Relaxed structures from a DFT study of Pt on Nb's site in LiNbO3 (R3c)

They can include metastable forms and reference structures, such as a clean host or a free molecule. Learned potentials proposed many of the starting structures, and made any amorphous part.

A periodic cell (Li38Nb37O114Pt, charge -3, atomic moments summing to 1.9 μB), relaxed in r2SCAN:
190
Lattice="7.7065 10.3818 4.6279 12.8441 -1.4831 -4.6279 -5.1376 11.8649 -4.6279" pbc="T T T"
Li 7.694 10.38 -9.172
O 8.448 8.893 -7.727
O 6.044 10.483 -7.728
O 8.621 11.776 -7.723
Li 5.198 8.904 -6.904
Li 10.235 8.957 -6.899
Li 7.676 13.297 -6.902
Pt 7.704 10.385 -6.366
Nb 10.266 5.939 -6.243
Nb 2.573 10.387 -6.243
Nb 10.272 14.824 -6.243
O 12.158 3.02 -5.374
O 9.273 4.562 -5.371
O 11.944 5.75 -5.374
O 6.789 5.751 -5.37
O 4.392 7.441 -5.35
O 1.569 9.028 -5.374
O -0.901 10.209 -5.374
O 1.877 11.936 -5.371
O 12.171 11.908 -5.37
O 4.149 13.491 -5.371
O 6.813 14.724 -5.351
O 11.961 14.655 -5.371
O 9.597 16.374 -5.374
O 11.854 17.923 -5.374
O 9.589 7.443 -5.333
O 6.616 8.908 -5.307
O 11.908 8.987 -5.349
O 4.213 10.222 -5.333
O 9.525 10.18 -5.306
O 6.966 12.064 -5.304
O 9.308 13.487 -5.333
Li 10.279 2.976 -4.618
Li 2.564 7.437 -4.599
Li 7.696 7.432 -4.639
Li 12.826 7.407 -4.599
Li -0.002 11.859 -4.617
Li 5.148 11.869 -4.646
Li 10.267 11.854 -4.646
Li 7.721 16.308 -4.599
Li 12.832 16.319 -4.618
Nb 12.886 4.459 -3.953
Nb -0.02 8.857 -3.952
Nb 5.25 8.897 -3.982
Nb 10.216 9.002 -3.979
Nb 7.643 13.251 -3.98
Nb 10.243 17.834 -3.953
Nb 10.256 0.007 -3.92
Nb 7.704 4.461 -3.935
Nb 2.574 13.345 -3.935
Nb 12.832 13.344 -3.935
Nb -2.561 13.362 -3.919
Nb 15.414 17.783 -3.92
O 8.559 -0.156 -3.056
O 5.834 1.547 -3.052
O 3.565 3.08 -3.057
O 8.689 3.098 -3.063
O 13.846 3.079 -3.055
O 6.024 4.278 -3.059
O 11.186 4.28 -3.072
O 13.549 5.988 -3.057
O 0.973 7.52 -3.057
O 11.322 7.544 -3.053
O -1.695 8.717 -3.055
O 3.434 8.67 -3.053
O 0.676 10.419 -3.072
O 16.098 10.451 -3.057
O 13.831 11.982 -3.059
O 0.901 13.174 -3.063
O 16.29 13.182 -3.052
O -1.851 14.914 -3.056
O 3.256 14.891 -3.058
O 8.354 14.939 -3.053
O 13.521 14.879 -3.062
O 0.986 16.421 -3.053
O 16.403 16.394 -3.057
O 11.248 16.452 -3.072
O 3.447 17.62 -3.058
O 8.588 17.644 -3.057
O 10.959 19.355 -3.055
O 10.956 1.561 -3.043
O 3.255 5.955 -3.028
O 8.393 5.987 -3.046
O 6.113 7.502 -2.983
O 8.582 8.714 -3.02
O 13.762 8.746 -3.028
O 10.995 10.447 -2.98
O 5.818 10.456 -3.019
O -1.563 11.979 -3.043
O 3.552 11.986 -3.046
O 8.71 11.98 -3.019
O 6.003 13.203 -2.98
O 11.166 13.178 -3.047
O 6.092 16.45 -3.029
O 13.718 17.61 -3.044
Li 7.711 1.5 -2.307
Li 0.011 5.929 -2.305
Li 5.136 5.925 -2.29
Li 15.407 5.948 -2.305
Li 10.29 5.962 -2.344
Li 2.581 10.355 -2.344
Li 7.703 10.383 -2.327
Li 12.849 10.389 -2.29
Li 0.006 14.819 -2.308
Li 5.126 14.836 -2.29
Li 10.24 14.835 -2.344
Li 15.395 14.831 -2.307
Li 7.693 19.273 -2.304
Nb 12.77 7.426 -1.654
Nb 2.609 7.476 -1.654
Nb 7.732 16.25 -1.654
Nb 0.009 2.964 -1.609
Nb 5.141 2.969 -1.619
Nb 10.302 2.987 -1.625
Nb 7.695 7.419 -1.61
Nb 17.976 7.428 -1.609
Nb -0.001 11.832 -1.625
Nb 5.141 11.873 -1.61
Nb 10.275 11.858 -1.61
Nb 15.406 11.871 -1.619
Nb 2.564 16.31 -1.619
Nb 12.811 16.332 -1.625
Nb 5.125 20.758 -1.607
O 4.164 1.598 -0.76
O 1.695 2.806 -0.759
O 9.578 4.526 -0.751
O 1.568 6.074 -0.756
O 14.503 7.226 -0.755
O 17.272 8.968 -0.759
O 1.693 11.688 -0.751
O 17.082 11.712 -0.759
O 11.838 14.938 -0.751
O 1.863 17.841 -0.76
O 7.038 17.852 -0.756
O 4.145 19.374 -0.762
O 1.888 0.057 -0.736
O 6.818 2.802 -0.744
O 4.457 4.512 -0.74
O 6.724 6.04 -0.716
O 11.846 6.045 -0.727
O 4.25 7.235 -0.72
O 9.381 7.248 -0.735
O 1.874 8.965 -0.727
O 7.016 8.959 -0.715
O 12.157 8.968 -0.72
O 4.148 10.499 -0.735
O 9.282 10.5 -0.714
O 14.412 10.508 -0.74
O 19.554 10.51 -0.738
O 6.814 11.693 -0.714
O 11.955 11.708 -0.715
O 4.432 13.403 -0.715
O 9.581 13.405 -0.735
O 14.713 13.408 -0.744
O 1.579 14.942 -0.744
O 6.703 14.949 -0.72
O 4.242 16.131 -0.74
O 9.389 16.142 -0.726
O 1.669 20.584 -0.738
Li 7.711 4.449 0.003
Li 2.576 4.476 -0.012
Li 5.132 8.902 0.008
Li 10.273 8.898 0.009
Li 15.385 8.897 -0.012
Li 2.56 13.346 0.003
Li 7.706 13.352 0.009
Li 12.841 13.359 0.003
Li 5.151 17.778 -0.013
Nb 5.142 5.935 0.705
Nb 10.265 5.932 0.691
Nb 2.567 10.391 0.69
Nb 7.703 10.384 0.709
Nb 12.836 10.389 0.706
Nb 5.131 14.825 0.705
Nb 10.278 14.827 0.691
O 3.466 5.773 1.574
O 5.828 7.475 1.579
O 10.95 7.484 1.564
O 3.569 9.022 1.564
O 8.687 9.015 1.583
O 13.815 9.02 1.574
O 6.026 10.217 1.583
O 11.16 10.213 1.58
O 8.399 11.919 1.584
O 6.123 13.462 1.58
O 8.591 14.645 1.564
O 5.828 16.358 1.574
Li 7.7 7.408 2.328
Li 5.128 11.874 2.328
Li 10.284 11.87 2.328

A periodic cell (Li38Nb37O114Pt, charge -2, atomic moments summing to 1 μB), relaxed in r2SCAN with forces of up to 0.11 eV/Å left:
190
Lattice="7.7065 10.3818 4.6279 12.8441 -1.4831 -4.6279 -5.1376 11.8649 -4.6279" pbc="T T T"
Li 7.742 10.419 -9.208
O 8.632 11.81 -7.777
O 8.396 8.933 -7.628
O 6.115 10.532 -7.618
Li 5.194 8.902 -6.879
Li 10.257 8.952 -6.903
Li 7.698 13.306 -6.917
Pt 7.723 10.386 -6.382
Nb 10.274 5.938 -6.243
Nb 2.576 10.376 -6.237
Nb 10.285 14.827 -6.243
O 12.164 3.021 -5.374
O 9.277 4.562 -5.375
O 6.796 5.744 -5.37
O 11.947 5.759 -5.371
O 4.39 7.426 -5.353
O 1.568 9.018 -5.373
O 11.87 9.015 -5.365
O -0.892 10.204 -5.372
O 1.886 11.93 -5.373
O 12.172 11.919 -5.374
O 4.158 13.479 -5.376
O 6.814 14.675 -5.369
O 11.968 14.659 -5.367
O 9.602 16.376 -5.375
O 11.862 17.925 -5.37
O 9.59 7.448 -5.341
O 6.604 8.873 -5.309
O 4.218 10.208 -5.331
O 9.414 10.193 -5.313
O 7.043 11.956 -5.321
O 9.315 13.482 -5.349
Li 5.175 11.843 -4.665
Li 10.26 11.852 -4.661
Li 10.285 2.974 -4.625
Li 2.563 7.426 -4.6
Li 7.696 7.416 -4.642
Li 12.822 7.426 -4.609
Li 0.009 11.857 -4.623
Li 7.719 16.293 -4.616
Li 12.843 16.316 -4.617
Nb 12.889 4.457 -3.953
Nb 5.251 8.885 -3.971
Nb 10.214 8.985 -3.977
Nb 7.664 13.254 -3.978
Nb 10.279 0.002 -3.913
Nb 7.712 4.458 -3.938
Nb -0.012 8.864 -3.943
Nb 2.585 13.342 -3.936
Nb 12.839 13.344 -3.931
Nb -2.531 13.381 -3.934
Nb 10.257 17.819 -3.947
Nb 15.412 17.8 -3.908
O 8.589 -0.171 -3.053
O 5.841 1.543 -3.057
O 10.961 1.552 -3.059
O 3.572 3.079 -3.061
O 8.699 3.091 -3.064
O 13.857 3.089 -3.056
O 6.032 4.273 -3.06
O 11.19 4.272 -3.068
O 13.537 5.997 -3.058
O 0.973 7.518 -3.056
O 11.29 7.568 -3.057
O -1.694 8.72 -3.059
O 3.433 8.66 -3.056
O 0.678 10.42 -3.065
O 16.108 10.445 -3.052
O 13.839 11.982 -3.055
O 0.906 13.171 -3.065
O 16.302 13.175 -3.05
O -1.831 14.927 -3.061
O 3.257 14.889 -3.054
O 8.359 14.895 -3.064
O 13.527 14.881 -3.061
O 11.26 16.442 -3.072
O 16.402 16.416 -3.055
O 8.596 17.626 -3.06
O 13.729 17.613 -3.054
O 10.967 19.346 -3.055
O 3.254 5.95 -3.027
O 8.397 5.984 -3.046
O 6.117 7.492 -2.972
O 8.59 8.712 -3.021
O 13.754 8.743 -3.038
O 5.823 10.442 -3.019
O 10.983 10.455 -3.025
O -1.565 11.986 -3.043
O 3.557 11.98 -3.046
O 8.708 11.987 -3.02
O 6.007 13.179 -3.03
O 11.171 13.175 -3.047
O 0.996 16.43 -3.042
O 6.109 16.439 -3.046
O 3.461 17.623 -3.045
Li 7.718 1.488 -2.312
Li 0.013 5.929 -2.306
Li 5.137 5.919 -2.287
Li 10.293 5.961 -2.346
Li 15.408 5.951 -2.307
Li 2.584 10.351 -2.343
Li 7.707 10.381 -2.322
Li 12.846 10.388 -2.303
Li 0.021 14.827 -2.305
Li 5.136 14.826 -2.304
Li 10.244 14.826 -2.345
Li 15.402 14.83 -2.31
Li 7.705 19.268 -2.305
Nb 0.017 2.966 -1.61
Nb 5.155 2.973 -1.623
Nb 10.292 2.989 -1.626
Nb 7.697 7.41 -1.604
Nb 12.79 7.424 -1.647
Nb 17.993 7.421 -1.607
Nb 2.613 7.473 -1.649
Nb 0.003 11.85 -1.628
Nb 5.143 11.862 -1.614
Nb 10.283 11.859 -1.61
Nb 15.417 11.865 -1.616
Nb 2.571 16.315 -1.61
Nb 7.727 16.259 -1.649
Nb 12.811 16.313 -1.614
Nb 5.139 20.769 -1.609
O 4.175 1.597 -0.768
O 1.711 2.818 -0.778
O 1.568 6.077 -0.754
O 14.502 7.232 -0.752
O 11.843 14.924 -0.75
O 7.039 17.837 -0.754
O 1.902 0.066 -0.743
O 6.828 2.798 -0.745
O 4.47 4.513 -0.737
O 9.585 4.516 -0.743
O 6.734 6.036 -0.706
O 11.849 6.046 -0.737
O 4.255 7.236 -0.715
O 9.387 7.238 -0.733
O 1.88 8.967 -0.725
O 7.025 8.954 -0.715
O 12.16 8.965 -0.727
O 17.307 8.961 -0.724
O 4.15 10.498 -0.734
O 9.289 10.497 -0.724
O 14.423 10.501 -0.74
O 19.565 10.506 -0.734
O 1.688 11.689 -0.745
O 6.817 11.688 -0.724
O 11.962 11.697 -0.727
O 17.091 11.697 -0.737
O 4.447 13.403 -0.728
O 9.586 13.396 -0.737
O 14.723 13.401 -0.743
O 1.587 14.946 -0.739
O 6.709 14.941 -0.732
O 4.249 16.134 -0.738
O 9.39 16.128 -0.739
O 1.884 17.854 -0.735
O 4.142 19.409 -0.724
O 1.682 20.601 -0.719
Li 7.713 4.443 0.016
Li 2.583 4.486 -0.018
Li 5.14 8.903 0.011
Li 10.278 8.896 0.004
Li 15.402 8.894 -0.004
Li 2.57 13.346 0.002
Li 7.708 13.346 0.003
Li 12.848 13.347 0.003
Li 5.148 17.786 -0.007
Nb 5.147 5.937 0.71
Nb 10.273 5.936 0.695
Nb 2.569 10.389 0.695
Nb 7.711 10.381 0.705
Nb 12.848 10.383 0.703
Nb 5.141 14.823 0.703
Nb 10.277 14.822 0.696
O 3.473 5.78 1.577
O 5.839 7.477 1.59
O 10.959 7.476 1.575
O 3.573 9.03 1.579
O 8.697 9.014 1.583
O 13.828 9.015 1.572
O 6.035 10.213 1.585
O 11.169 10.208 1.577
O 8.402 11.917 1.58
O 6.13 13.462 1.58
O 8.589 14.645 1.559
O 5.828 16.361 1.573
Li 7.715 7.412 2.334
Li 5.143 11.872 2.33
Li 10.29 11.87 2.317

A periodic cell (Li38Nb37O114Pt, atomic moments summing to 0.9 μB), relaxed in r2SCAN with forces of up to 0.14 eV/Å left:
190
Lattice="7.7065 10.3818 4.6279 12.8441 -1.4831 -4.6279 -5.1376 11.8649 -4.6279" pbc="T T T"
O 8.38 8.954 -7.615
O 6.142 10.503 -7.62
O 8.606 11.702 -7.628
Li 5.154 8.892 -6.914
Li 10.277 8.892 -6.936
Li 7.707 13.343 -6.915
Pt 7.707 10.395 -6.377
Nb 10.278 5.931 -6.239
Nb 2.567 10.378 -6.234
Nb 10.276 14.836 -6.237
O 12.161 3.027 -5.365
O 9.281 4.569 -5.364
O 6.814 5.75 -5.365
O 11.951 5.76 -5.363
O 4.468 7.471 -5.37
O 9.59 7.474 -5.368
O 1.574 9.014 -5.366
O 11.818 9.038 -5.377
O -0.892 10.203 -5.363
O 4.23 10.211 -5.351
O 1.882 11.924 -5.364
O 12.161 11.928 -5.369
O 4.14 13.469 -5.366
O 9.288 13.479 -5.362
O 6.805 14.64 -5.369
O 11.955 14.654 -5.362
O 9.592 16.376 -5.364
O 11.852 17.916 -5.361
O 6.728 9.036 -5.322
O 9.325 10.251 -5.339
O 7.004 11.889 -5.339
Li 7.71 7.44 -4.657
Li 10.261 11.882 -4.66
Li 10.277 2.973 -4.622
Li 2.586 7.419 -4.62
Li 12.836 7.43 -4.627
Li 5.141 11.848 -4.641
Li 0.002 11.862 -4.622
Li 7.705 16.299 -4.621
Li 12.841 16.311 -4.62
Nb 5.208 8.914 -3.959
Nb 7.684 13.3 -3.957
Nb 10.27 0.013 -3.923
Nb 7.706 4.456 -3.924
Nb 12.856 4.453 -3.931
Nb 0.001 8.89 -3.929
Nb 10.249 8.903 -3.933
Nb 2.572 13.344 -3.925
Nb 12.84 13.346 -3.925
Nb -2.557 13.354 -3.922
Nb 10.274 17.797 -3.922
Nb 15.402 17.788 -3.916
O 8.701 3.085 -3.054
O 11.174 4.265 -3.052
O 0.996 7.536 -3.052
O 11.258 7.545 -3.055
O -1.68 8.715 -3.054
O 3.494 8.708 -3.061
O 13.732 8.721 -3.052
O 10.956 10.44 -3.061
O 8.699 11.97 -3.055
O 0.887 13.167 -3.054
O 6.016 13.164 -3.051
O 11.166 13.168 -3.052
O -1.876 14.897 -3.051
O 8.37 14.86 -3.058
O 13.529 14.886 -3.051
O 6.124 16.433 -3.051
O 8.599 17.61 -3.051
O 13.731 17.617 -3.052
O 8.599 -0.18 -3.048
O 5.819 1.537 -3.046
O 10.964 1.533 -3.044
O 3.559 3.083 -3.045
O 13.84 3.087 -3.05
O 6.031 4.268 -3.048
O 3.257 5.979 -3.05
O 8.397 5.987 -3.046
O 13.526 5.994 -3.048
O 6.142 7.523 -3.048
O 8.594 8.722 -3.036
O 0.678 10.435 -3.048
O 5.814 10.442 -3.017
O 16.098 10.436 -3.04
O -1.589 11.984 -3.048
O 3.553 11.986 -3.041
O 13.838 11.985 -3.046
O 16.307 13.166 -3.042
O 3.248 14.889 -3.046
O 0.993 16.438 -3.043
O 11.266 16.432 -3.049
O 16.403 16.43 -3.049
O 3.462 17.621 -3.041
O 10.964 19.337 -3.044
Li 7.704 1.484 -2.306
Li 0.008 5.935 -2.308
Li 5.141 5.933 -2.308
Li 10.281 5.934 -2.31
Li 15.411 5.936 -2.305
Li 2.58 10.365 -2.32
Li 7.702 10.382 -2.314
Li 12.839 10.38 -2.312
Li 0.005 14.833 -2.306
Li 5.136 14.827 -2.308
Li 10.26 14.824 -2.318
Li 15.412 14.826 -2.304
Li 7.706 19.272 -2.308
Nb -0.004 2.968 -1.61
Nb 5.139 2.97 -1.611
Nb 10.268 2.974 -1.611
Nb 2.592 7.438 -1.631
Nb 7.699 7.413 -1.61
Nb 12.838 7.416 -1.614
Nb 17.986 7.41 -1.607
Nb 0.007 11.869 -1.612
Nb 5.137 11.868 -1.607
Nb 10.274 11.859 -1.618
Nb 15.408 11.863 -1.609
Nb 2.57 16.312 -1.608
Nb 7.71 16.293 -1.623
Nb 12.838 16.305 -1.606
Nb 5.139 20.768 -1.607
O 1.883 0.062 -0.729
O 4.144 1.604 -0.726
O 1.666 2.784 -0.717
O 6.812 2.791 -0.733
O 4.455 4.508 -0.733
O 9.586 4.509 -0.733
O 6.715 6.047 -0.729
O 1.581 6.071 -0.742
O 11.85 6.052 -0.736
O 4.253 7.239 -0.729
O 9.38 7.234 -0.733
O 14.515 7.239 -0.732
O 17.314 8.949 -0.713
O 1.888 8.963 -0.737
O 7.022 8.954 -0.729
O 12.156 8.957 -0.736
O 4.141 10.509 -0.726
O 9.281 10.501 -0.734
O 14.42 10.5 -0.733
O 19.56 10.498 -0.726
O 1.673 11.688 -0.728
O 6.812 11.69 -0.726
O 11.951 11.682 -0.738
O 17.09 11.684 -0.72
O 4.449 13.412 -0.73
O 9.591 13.398 -0.738
O 14.729 13.401 -0.733
O 6.71 14.945 -0.732
O 11.85 14.941 -0.735
O 1.578 14.95 -0.733
O 4.244 16.138 -0.73
O 9.384 16.13 -0.737
O 7.029 17.843 -0.739
O 1.886 17.857 -0.724
O 4.142 19.418 -0.711
O 1.681 20.592 -0.721
Li 7.704 4.449 0.014
Li 2.568 4.461 0.002
Li 5.138 8.903 0.009
Li 10.272 8.897 0.006
Li 15.414 8.896 0.01
Li 2.57 13.349 0.013
Li 7.708 13.346 0.008
Li 12.843 13.341 0.009
Li 5.142 17.798 0.005
Nb 5.139 5.936 0.705
Nb 10.274 5.935 0.705
Nb 2.569 10.379 0.705
Nb 7.707 10.38 0.703
Nb 12.84 10.379 0.703
Nb 5.139 14.827 0.704
Nb 10.274 14.829 0.702
O 3.462 5.76 1.578
O 5.827 7.474 1.588
O 10.956 7.474 1.585
O 3.562 9.021 1.589
O 8.699 9.019 1.585
O 13.833 9.016 1.576
O 6.032 10.201 1.586
O 11.164 10.204 1.582
O 8.39 11.92 1.585
O 6.128 13.464 1.587
O 8.597 14.647 1.582
O 5.823 16.369 1.58
Li 7.71 7.417 2.33
Li 5.139 11.86 2.327
Li 10.274 11.865 2.325
Li 7.715 10.388 4.606

A periodic cell (Li38Nb37O114Pt, charge +2, atomic moments summing to 2.6 μB), relaxed in r2SCAN with forces of up to 0.11 eV/Å left:
190
Lattice="7.7065 10.3818 4.6279 12.8441 -1.4831 -4.6279 -5.1376 11.8649 -4.6279" pbc="T T T"
O 8.4 8.987 -7.627
O 6.148 10.477 -7.628
O 8.564 11.683 -7.627
Li 5.083 8.893 -6.964
Li 10.306 8.854 -6.97
Li 7.727 13.397 -6.97
Pt 7.703 10.383 -6.394
Nb 10.282 5.928 -6.239
Nb 2.558 10.375 -6.238
Nb 10.272 14.841 -6.238
O 12.148 3.024 -5.355
O 9.284 4.581 -5.355
O 6.827 5.747 -5.354
O 4.507 7.503 -5.373
O 9.594 7.508 -5.395
O 6.838 9.042 -5.39
O 11.797 9.051 -5.373
O -0.89 10.213 -5.354
O 4.271 10.182 -5.395
O 9.297 10.304 -5.389
O 6.975 11.804 -5.39
O 1.89 11.914 -5.355
O 12.158 11.939 -5.354
O 4.128 13.459 -5.355
O 9.248 13.456 -5.395
O 6.809 14.593 -5.372
O 11.939 14.652 -5.355
O 11.854 17.909 -5.355
O 11.947 5.764 -5.348
O 1.582 9.016 -5.347
O 9.582 16.366 -5.348
Li 10.27 2.982 -4.625
Li 2.571 7.401 -4.626
Li 7.75 7.382 -4.62
Li 12.854 7.426 -4.625
Li 5.082 11.844 -4.618
Li 0.011 11.86 -4.625
Li 10.282 11.925 -4.615
Li 7.689 16.319 -4.625
Li 12.831 16.307 -4.624
Nb 10.258 0.024 -3.942
Nb 7.706 4.443 -3.915
Nb 12.829 4.45 -3.911
Nb 0.004 8.908 -3.911
Nb 5.088 8.903 -3.921
Nb 10.292 8.854 -3.92
Nb -2.543 13.347 -3.942
Nb 2.559 13.348 -3.916
Nb 7.731 13.386 -3.921
Nb 12.845 13.353 -3.916
Nb 10.277 17.785 -3.911
Nb 15.396 17.774 -3.942
O 13.837 3.092 -3.05
O 3.246 6.003 -3.052
O 6.133 7.554 -3.085
O 8.574 8.726 -3.105
O 13.725 8.71 -3.053
O 10.939 10.434 -3.084
O 5.835 10.455 -3.104
O 3.553 11.985 -3.052
O 8.702 11.964 -3.105
O 6.04 13.157 -3.085
O 11.167 13.175 -3.054
O 6.141 16.432 -3.053
O 8.611 -0.184 -3.043
O 5.807 1.538 -3.042
O 10.979 1.503 -3.024
O 3.551 3.086 -3.035
O 8.71 3.07 -3.047
O 6.03 4.264 -3.034
O 11.159 4.253 -3.031
O 8.392 5.983 -3.05
O 13.515 5.99 -3.035
O 0.995 7.545 -3.036
O 11.242 7.519 -3.03
O -1.677 8.716 -3.05
O 3.456 8.749 -3.031
O 16.099 10.433 -3.035
O 0.669 10.453 -3.03
O -1.622 11.984 -3.026
O 13.84 11.991 -3.035
O 0.869 13.166 -3.046
O 16.312 13.161 -3.042
O -1.9 14.879 -3.043
O 3.242 14.89 -3.034
O 8.414 14.876 -3.029
O 13.533 14.908 -3.046
O 0.993 16.447 -3.043
O 11.284 16.439 -3.031
O 16.401 16.451 -3.043
O 3.461 17.626 -3.035
O 8.601 17.611 -3.036
O 13.755 17.657 -3.025
O 10.951 19.337 -3.049
Li 7.693 1.476 -2.302
Li -0.004 5.933 -2.305
Li 5.133 5.942 -2.317
Li 10.266 5.915 -2.283
Li 15.411 5.931 -2.305
Li 2.556 10.397 -2.284
Li 7.705 10.381 -2.349
Li 12.835 10.375 -2.317
Li -0.003 14.844 -2.302
Li 5.144 14.828 -2.317
Li 10.292 14.833 -2.284
Li 15.423 14.825 -2.302
Li 7.705 19.282 -2.305
Nb -0.017 2.966 -1.605
Nb 5.132 2.975 -1.609
Nb 10.249 2.959 -1.601
Nb 2.554 7.4 -1.59
Nb 7.697 7.422 -1.62
Nb 12.861 7.412 -1.59
Nb 17.986 7.402 -1.605
Nb 0.003 11.888 -1.601
Nb 5.146 11.867 -1.62
Nb 10.271 11.854 -1.62
Nb 15.404 11.857 -1.609
Nb 2.576 16.312 -1.609
Nb 7.697 16.332 -1.59
Nb 12.86 16.296 -1.601
Nb 5.143 20.775 -1.605
O 1.869 0.066 -0.727
O 4.127 1.6 -0.705
O 1.646 2.777 -0.702
O 6.801 2.783 -0.727
O 4.444 4.502 -0.725
O 9.593 4.494 -0.717
O 1.565 6.045 -0.723
O 6.7 6.063 -0.746
O 11.845 6.056 -0.727
O 4.241 7.24 -0.732
O 9.371 7.233 -0.738
O 14.53 7.235 -0.722
O 17.319 8.938 -0.701
O 1.887 8.958 -0.727
O 7.017 8.963 -0.75
O 12.158 8.954 -0.731
O 4.143 10.513 -0.738
O 9.277 10.496 -0.75
O 14.427 10.499 -0.725
O 19.555 10.487 -0.727
O 1.66 11.691 -0.717
O 6.819 11.688 -0.75
O 11.947 11.672 -0.747
O 17.098 11.675 -0.704
O 4.466 13.411 -0.747
O 9.598 13.4 -0.738
O 14.737 13.399 -0.726
O 1.575 14.963 -0.726
O 6.714 14.953 -0.731
O 11.86 14.962 -0.716
O 4.241 16.145 -0.725
O 9.38 16.132 -0.727
O 1.888 17.871 -0.705
O 7.017 17.867 -0.722
O 4.146 19.431 -0.701
O 1.687 20.593 -0.726
Li 2.553 4.447 0.015
Li 7.695 4.458 0.01
Li 5.138 8.905 0.003
Li 10.267 8.898 0.003
Li 15.419 8.889 0.015
Li 7.708 13.343 0.003
Li 12.839 13.337 0.01
Li 2.578 13.351 0.009
Li 5.139 17.811 0.016
Nb 5.135 5.937 0.706
Nb 10.277 5.94 0.715
Nb 2.571 10.373 0.715
Nb 7.703 10.381 0.699
Nb 12.836 10.378 0.706
Nb 5.139 14.828 0.706
Nb 10.263 14.831 0.715
O 3.456 5.747 1.592
O 5.823 7.472 1.587
O 10.955 7.477 1.595
O 3.563 9.018 1.594
O 8.703 9.026 1.58
O 13.842 9.021 1.591
O 6.03 10.194 1.58
O 11.163 10.208 1.587
O 8.378 11.924 1.58
O 6.125 13.465 1.586
O 8.593 14.65 1.594
O 5.813 16.377 1.592
Li 7.712 7.43 2.308
Li 5.144 11.85 2.308
Li 10.256 11.864 2.309
Li 7.704 10.384 4.541
